Task: estimate the PET-OMat-S (machine-learned potential) result for Cd substituting for Ag in Ag2GeS3 [Cm] (1 in 12).
Answer: substitution energy -0.53 eV

Task: estimate the r2SCAN meta-GGA result for the (11-20) surface of YGaGe [P3m1, No. 156] (8.2 Å thick layer).
Answer: mean distance to the nearest neighbour 2.685 Å, distance between the film's outermost nuclei 7.066 Å and shortest distance between two atoms 2.431 Å

Task: estimate the N12 result for As substituting for Te (site 6 of 6) in Cd2ZnTe3 [P1] (1 in 12) (remark: doubtful: it includes the strain energy of another functional's geometry).
Answer: substitution energy 1.41 eV

Q: What does PBEsol+DMFT give for the (110) surface of inverse Heusler Fe₂CoGe (6.0 Å thick layer)?
A: The largest lasting moment of a d shell in the paramagnet is 2.545 μB and the largest instantaneous moment of a d shell is 2.755 μB.

Q: What does MS1 give for Cs₄CdFeF₈ [Cmmm, No. 65]?
A: The largest spin moment on one atom is 3.701 μB.

Task: estimate the DFT-LDA result for MoPt₂ [Immm, No. 71].
Answer: formation energy -0.42 eV/atom

Q: What does HSE06 hybrid DFT give for the (11-20) surface of Sc₄PtNi₂Au [R-3m, No. 166] (6.8 Å thick layer)?
A: The density of states within about 0.2 eV of the Fermi level is 0.480 states/eV per atom.

Q: What does r2SCAN+rVV10 give for a two-dimensional crystal of TlCdFBr₂ [P2₁/m, No. 11] (1-layer-thick film)?
A: The cleavage energy is 0.20 J/m2.

Q: What does HSE06 hybrid DFT give for a La-for-Ca substitution in CaBi₂O₆ [P-31m, No. 162] (on 1 of 6 sublattice sites)?
A: The computed widest gap near the Fermi level is 2.410 eV and the computed gap between filled and empty levels is 0.000 eV.

Task: estimate the DFT (PBEsol) result for the (110) surface of LiSb₃O₄Cl₂ [Amm2, No. 38] (5.6 Å thick layer) (remark: doubtful: the cell's symmetry or starting geometry may have kept it from a lower structure).
Answer: electron affinity 3.07 eV

Task: estimate the HSE06 hybrid DFT result for a neutral Nb vacancy in Nb₄ZnSi [P4/mcc, No. 124] (24-atom simulation cell).
Answer: density of states within about 0.4 eV of the Fermi level 0.554 states/eV per atom

Task: estimate the vdW-DF-cx result for Ge substituting for In in Y6In2N [Fm-3m] (1 in 8).
Answer: density of states within about 0.4 eV of the Fermi level 0.766 states/eV per atom

Task: estimate the r2SCAN meta-GGA result for the (110) surface of Nb₃Cr [Fm-3m, No. 225] (11.2 Å thick layer).
Answer: mean distance to the nearest neighbour 2.679 Å, distance between the film's outermost nuclei 9.130 Å and shortest distance between two atoms 2.566 Å

Q: What does DFT-LDA give for La₃Zn₂ [I4/mmm, No. 139]?
A: The density of states within about 0.2 eV of the Fermi level is 0.990 states/eV per atom.

Task: estimate the DFT (PBEsol) result for the (101) surface of Mg₄Pd₅Au [P4/mmm, No. 123] (12.6 Å thick layer).
Answer: work function 3.90 eV

Task: estimate the HSEsol result for the (110) surface of Nb₂VMo [F-43m, No. 216] (6.7 Å thick layer).
Answer: work function 4.80 eV

Q: What does r2SCAN meta-GGA give for the (100) surface of Cd6S5Te [C2] (18.9 Å film)?
A: The electron affinity is 4.38 eV.

Task: estimate the HISS+SOC result for a sheet of CaThI6 [C2/m] (1 layer).
Answer: computed smallest direct gap 3.861 eV

Q: What does HSE06 hybrid DFT give for the (110) surface of GaAlNP [Pmc2₁, No. 26] (12.1 Å thick layer)?
A: The computed smallest direct gap is 2.050 eV.

Q: What does PBEsol+D3 give for BaCuAs [P-6m2]?
A: The density of states within about 0.4 eV of the Fermi level is 0.382 states/eV per atom.

Q: What does vdW-DF3-opt2 give for the (10-11) surface of Ta5Ni8 [R-3m] (4.1 Å film) (remark: doubtful: it includes the strain energy of another functional's geometry)?
A: The surface energy is 2.67 J/m2.

Q: What does r2SCAN meta-GGA give for a film, in (110) orientation, of VPd₂Cu (thickness ≈ 8 Å, Au substituted for the outermost Cu)?
A: The density of states within about 0.2 eV of the Fermi level is 0.784 states/eV per atom.

Q: What does PET-MAD-S 1.6 (machine-learned potential) give for ZrPo [P6₃/mmc, No. 194]?
A: The volume is 25.9 Å³/atom.
When ZrPo (P63/mmc) is measured, the volume is 24.30 Å³/atom (diffraction).

Task: estimate the HSE06 hybrid DFT result for the (001) surface of Ta3Nb8 [C2/m] (12.4 Å film).
Answer: work function 3.72 eV

Task: estimate the SG4 result for CaPtSn [P-62m, No. 189] (remark: doubtful: it includes the strain energy of another functional's geometry).
Answer: formation energy -0.89 eV/atom

Q: What does PET-OMat-S (machine-learned potential) give for a neutral Co vacancy (site 2 of 5) in IrCo₅ [Cm, No. 8] (36-atom supercell, Co-rich conditions)?
A: The formation energy is 1.86 eV.

Task: estimate the SCAN+rVV10 result for B8 MgTe.
Answer: computed widest gap near the Fermi level 1.283 eV and computed gap between filled and empty levels 1.283 eV
Experiment gives MgTe (F-43m) a band gap of 3.5 eV (quoted in the Experimental column of Table 1).

Task: estimate the PET-OMat-S (machine-learned potential) result for Zr₂RuOsFe₂Sn₂ [P-42m, No. 111].
Answer: shear modulus (Hill average) 92.91 GPa, Young's modulus (Hill average) 236.4 GPa, highest zone-centre vibration of the computed cell 256.8 cm⁻¹, energy of mixing from ZrRuFeSn and ZrOsFeSn in the P-43m structure -1.056 meV/atom, Poisson's ratio (Hill average) 0.272 and longitudinal speed of sound in a polycrystal 5.308 km/s

Task: estimate the r2SCAN meta-GGA result for Cu₂InGa₅P₄S₄ [I-42m, No. 121].
Answer: hole mass (harmonic mean over directions) 0.406 m_e and energy of mixing from CuIn3P2S2 and CuGa3P2S2 in the P-4m2 structure 16.27 meV/atom

Q: What does DFT (PBEsol) give for the (10-10) surface of UPdGa [P-62m, No. 189] (17.6 Å thick layer)?
A: The work function is 3.34 eV.

Task: estimate the GAM result for an Al-for-Si substitution (site 2 of 2) in CaSi₃ [I4/mmm, No. 139] (on 1 of 48 sublattice sites) (remark: doubtful: it includes the strain energy of another functional's geometry).
Answer: substitution energy 0.50 eV

Q: What does r2SCAN+SOC give for Ag₁₁AuAlSn₃ [P4/mmm, No. 123] (remark: doubtful)?
A: The density of states within about 0.4 eV of the Fermi level is 0.266 states/eV per atom.